[r2SCAN meta-GGA] NaPS₃ (space group P2₁/m, #11): volume = 24.1 Å³/atom
[r2SCAN+rVV10] Ti₂O₂N (space group P-3m1, #164): density = 4.50 g/cm³, energy above competing phases = 142 meV/atom, cohesive energy = 6.76 eV/atom, states at Fermi level = 0.45 per eV per atom
[r2SCAN meta-GGA] KGeIO₆ (space group P312, #149): energy of formation = -1.16 eV/atom
[r2SCAN+rVV10] Cs2Ni3S4 (space group P63/mmc): volume = 24.3 Å³/atom
[HSE06 hybrid DFT] CsNaHfTe₃ (space group C2/c, #15): calculated least direct gap = 1.75 eV
[DFT (PBE)] KCuMn₃S₄ (space group Cmme, #67): largest atomic moment = 3.36 μB, magnetisation = 0.00 T, lead of parallel spins over the best other order = -468 meV per magnetic atom
[r2SCAN meta-GGA] ScOsO₄ (space group P2/c, #13): net moment = 0.00 μB/atom
[GW (G0W0@r2SCAN)] RaZrS3 (space group Pm-3m): calculated band gap = 1.57 eV
[r2SCAN+U] CoF₂ (space group P-3m1, #164) (remark: the magnetic order is undecided): largest atomic moment = 2.65 μB, magnetisation = 0.92 T, lead of parallel spins over the best other order = -0.1 meV per magnetic atom; vs observed: CoF2 (rutile, P42/mnm): ordered moment = 2.57 μB (powder, for Co, neutron diffraction)
[HSE06 hybrid DFT] CsBaBi (space group F-43m): calculated band gap = 1.02 eV
[r2SCAN meta-GGA] CuS₂ (space group Pnma, #62): calculated band gap = 0.00 eV; vs observed: CuS2 (pyrite, Pa-3): band gap = 0 eV (a metal, no gap)
[r2SCAN meta-GGA] CsHgF (space group P4/nmm, #129): net moment = 0.00 μB/atom
[r2SCAN+U] LiGe2VO6 (space group P21/c): density = 4.49 g/cm³, energy above competing phases = -8 meV/atom
[r2SCANh] Mn₃V₂O₈ (space group R-3m, #166): band gap by r2SCANh = 2.56 eV, excess of the least direct gap over the band gap by r2SCANh = 0.11 eV
[HSEsol] Mg2SnS4 (space group Pnma): calculated band gap = 3.28 eV; vs observed: band gap = 2.05 eV (orthorhombic, approximate)
[r2SCAN meta-GGA] SrCo₃O₆ (space group C2/m, #12): energy of formation = -1.74 eV/atom
[r2SCAN meta-GGA] NbPO4 (space group Cmcm): volume = 11.3 Å³/atom
[r2SCAN meta-GGA] RuOs₉ (space group R3m, #160): energy of formation = 0.03 eV/atom
[DD-RSH-CAM with spin-orbit coupling] W₃O₄Cl₈ (space group P1, #1): calculated excess of the least direct gap over the band gap by DD-RSH-CAM = 0.03 eV
[DD-r2SCANH with spin-orbit coupling] TlLaSe₂ (space group P6₃/mmc, #194): excess of the least direct gap over the band gap by DD-r2SCANH = 0.61 eV
[r2SCAN+rVV10] Cs₂BaBr₄ (space group I-42d, #122): net moment = 0.00 μB/atom
[AFQMC on cohesion (with the RPA's size correction)] LiSrN (space group P4₂/mmc, #131): cohesive energy by AFQMC = 3.30 eV per atom, share of the cohesive energy that comes from correlation = 53 %
[r2SCAN meta-GGA] Sr₅PtHg₂ (space group Fmmm, #69): volume = 34.8 Å³/atom
[r2SCAN+U] Li2NiMnO4 (space group P2/c): energy of formation = -1.92 eV/atom
[r2SCAN meta-GGA] B₆S (space group R-3m, #166): energy of formation = -0.28 eV/atom
[r2SCANh] Cd₂Hf₃O₈ (space group C2/m, #12): calculated band gap = 4.49 eV
[r2SCAN+rVV10] CsNbI₃ (space group P6₃/mmc, #194): density = 5.27 g/cm³, energy above competing phases = 101 meV/atom, cohesive energy = 3.37 eV/atom
[r2SCAN meta-GGA] Bi2SiO5 (space group Aem2): calculated band gap = 2.98 eV
[r2SCAN meta-GGA] TlCrS₂ (space group R3m, #160): largest atomic moment = 2.37 μB, magnetisation = 0.00 T, size of the spin polarisation at Fermi level = 0.0 %, lead of parallel spins over the best other order = -109 meV per magnetic atom; vs observed: TlCrS2 (phase not stated): saturation moment per atom = 0.497 μB (powder, 3 K)
[BEEF-vdW] Li₂Ca₅B₂N₆ (space group P2/m, #10), compare: mixture: formation energy in BEEF-vdW = -0.973 eV per atom, spread of the formation energy over BEEF-vdW's ensemble = 0.260 eV per atom, spread of the energy above the mixture of its competing phases = 5 meV per atom, share of the ensemble in which it lies below the mixture of its competing phases = 0.0 %
[DFT (PBE)] Tl₂SbBr₅ (space group P2₁, #4): net moment = 0.00 μB/atom
[r2SCAN meta-GGA] K₃Ag₃Sb₂ (space group I-43m, #217): net moment = 0.00 μB/atom